Simulation summary

| crystal | space group | system | functional | result | measured |
|---|---|---|---|---|---|
| Th(PO2Cl2)(PO4) | P21/c | - | r2SCAN+rVV10 | density 4.21 g/cm3; E_hull (compound itself excluded from the hull) 34 meV/atom; cohesion energy 5.68 eV/atom | - |
| Cs2LiIrCl6 | P-3m1 | - | r2SCAN+rVV10 | E_form -1.75 eV/atom | - |
| KSbS2 | C2/c | - | r2SCAN+rVV10 | density 3.26 g/cm3; E_hull (compound itself excluded from the hull) -24 meV/atom; cohesion energy 3.34 eV/atom | density 3.19 g/cm³ (direct density measurement) |
| La3NiSi3 | Imm2 | - | DFT (r2SCAN) | E_form -0.77 eV/atom | - |
| KNaIn2Te4 | I422 | - | DFT-PBEsol | E_form -0.61 eV/atom | - |
| orthorhombic ZnSb | Pbca | - | hybrid DFT (HSE06) | calculated energy band gap 0.59 eV | band gap 0.56 eV (298 K, from conductivity slope or optical absorption edge, not stated which) |
| UPt4In | F-43m | - | DFT-PBE | density 16.90 g/cm3; E_hull (compound itself excluded from the hull) 71 meV/atom; cohesion energy 5.71 eV/atom; total DOS at the Fermi energy 1.22 per eV per atom | - |
| Ca2MgMn2As2O2 | I-4m2 | - | DFT (r2SCAN) | E_form -1.65 eV/atom | - |
| Ca3Sc5N7 | R3m | - | DFT (r2SCAN) | calculated E_g (direct) 0.14 eV | - |
| Li5Tl | F-43m | - | DFT (r2SCAN) | net magnetization 0.04 μB/atom | - |
| Cu2ZnO4 | Fd-3m | double counting: following, kelvin: 600 | PBEsol+DMFT at 600 K | smaller of the magnetic-ion shares of the valence and conduction band edge states in DMFT, taken as 0 when no gap exists or a wide band sets it 36 % | - |
| Y6OsInSn(100) slab | Immm | - | RPBE | E_ads(H) from RPBE -0.93 eV | - |
| alpha-MgSO4 | - | - | DD-RSH-CAM | calculated energy band gap 10.70 eV | - |
| Rb2TiTeS2 | C2/m | - | HSEsol | net magnetization 0.00 μB/atom | - |
| K5InSn3 | P21/m | - | hybrid DFT (HSE06) | calculated E_g (direct) 0.73 eV | - |
| BaLa2H7 | I4/mmm | - | DFT (r2SCAN) | density 4.71 g/cm3; E_hull (compound itself excluded from the hull) 22 meV/atom; cohesion energy 3.30 eV/atom; total DOS at the Fermi energy 0.16 per eV per atom | - |
| Bi4(Te2O10)(IO3)2Cl2 | Cc | - | DFT (r2SCAN) | net magnetization 0.00 μB/atom | - |
| Pd7Ga2 | P-1 | - | DFT-PBE | density 10.77 g/cm3; E_hull (compound itself excluded from the hull) 24 meV/atom; cohesion energy 3.89 eV/atom; total DOS at the Fermi energy 0.45 per eV per atom | - |
| Fe2CoAs | F-43m | - | DFT (r2SCAN) | average volume per atom 11.6 A^3/atom | - |
| TlF | Fm-3m | - | hybrid DFT (HSE06) | calculated E_g (direct) 2.86 eV | - |
| CsKLaNbO5 | P4/nmm | - | DFT (r2SCAN) | average volume per atom 17.8 A^3/atom | - |
| MnThV2O8 | I-4m2 | - | r2SCAN+U | E_form -2.83 eV/atom | - |
| RbMnF4 | I4/mcm | - | DFT-PBE | max. atomic moment 3.07 Bohr magnetons; μ_0M_s 0.00 T; E(lowest non-FM order) − E(FM) -10 meV per magnetic atom | RbMnF4 (P21/c): ordered moment 2.97 μB (for Mn, 1.5 K, neutron powder diffraction) |
| Na2LiNi3O8 | Pm | - | r2SCAN+U | average volume per atom 10.7 A^3/atom | - |
| Nb3F14 | C2/m | - | DFT (r2SCAN) | net magnetization 0.00 μB/atom | - |
| Na2CuMgF7 | Imma | - | DFT (r2SCAN) | calculated E_g (direct) 1.51 eV | - |
| BAsS4 | I-4 | - | hybrid DFT (HSE06) | calculated energy band gap 2.29 eV | - |
| CsGeCl3 | Cmc21 | - | HSEsol | average volume per atom 34.0 A^3/atom | - |
| CaYAlO4 | I4mm | - | DFT-PBE | average volume per atom 11.4 A^3/atom | - |
| NaCo2O4 | Pmmn | - | DFT (r2SCAN) | E_form -1.44 eV/atom | - |
| matlockite-type BiOBr | - | - | rev-vdW-DF2 | density 7.94 g/cm3; E_hull (compound itself excluded from the hull) -89 meV/atom | density 8.08 g/cm³ (tetragonal, 298 K) |
| Cu3BSe4 | I-42m | - | HSEsol | density 5.94 g/cm3 | - |